Computed values

MACE-MPA-0 (machine-learned potential) predicts that K₃Ta₂BiO₉ (space group P3̄m1) ((0001) plane strained biaxially by +1.5%) has a ΔE vs. the undeformed cell of 5.110 meV per atom and an average in-plane normal stress (+ tensile, − compressive) of 3.861 GPa.
MS2 gives CrB-type YSi (space group Cmcm) a density of states N(E) averaged over approximately EF ± 0.2 eV of 0.503 states/eV per atom and a Fermi velocity averaged over the Fermi surface of 4.570 10⁵ m/s.
TASK predicts that CuF₃ (space group C2/m) has a magnetic moment per atom of 0.50 Bohr magnetons per atom.
GFN1-xTB (tight binding) predicts that InGaAl₄P₂As₄ (space group Cm) ((100) plane strained biaxially by +3%) has a ΔE vs. the undeformed cell of 13.74 meV per atom and an average in-plane normal stress (+ tensile, − compressive) of 3.264 GPa.
r²SCAN gives trigonal BaSi₂ (space group P3̄m1) (pressure: 2 GPa) a density of states N(E) averaged over approximately EF ± 0.2 eV of 0.309 states/eV per atom, a free-carrier plasma energy averaged over all directions of 3.753 eV, a bare in-plane plasma frequency ωp,ab of 4.017 eV, a ħω_p,c of 3.161 eV, a directionally averaged resistivity–mean free path product of 24.60 10⁻¹⁶ Ω m² and a ρλ figure of merit for basal-plane transport of 22.44 10⁻¹⁶ Ω m².
GGA-PBEsol predicts that TaAs₂ (space group C2/m) (remark: without LO-TO splitting) has a highest Γ-point phonon frequency of 279 1/cm. In the lab, it shows a highest zone-centre phonon of 286 cm⁻¹ (by Raman scattering, on a single crystal).
GGA-PBEsol gives WRuRhPt (space group Pmmm) (keeping the NbRuRhPt lattice) a calculated band gap of 0.00 eV.
r²SCAN predicts that VCrRu₂ (space group P4/mmm) has a magnetic moment per atom of 0.74 Bohr magnetons per atom.
PBEsol+DMFT predicts that Nb2W (space group I4/mmm) has a maximum dynamically screened moment of a d shell in the paramagnetic state of 0.087 Bohr magnetons, a highest instantaneous on-site magnetic moment of the d electrons of 1.723 Bohr magnetons and a quasi-particle mass in units of the bare band mass of 1.064.
HSE12s+SOC predicts that Ga₃BP₃Sb (space group Amm2) has a calculated band gap of 1.41 eV.
HSE gives FeCuN (space group P4/nmm) (remark: doubtful) an E_form of 0.16 eV/atom.
r²SCAN gives CsHSe (space group P2₁/m) a Γ-point frequency of the computational cell's topmost phonon branch of 2371 1/cm.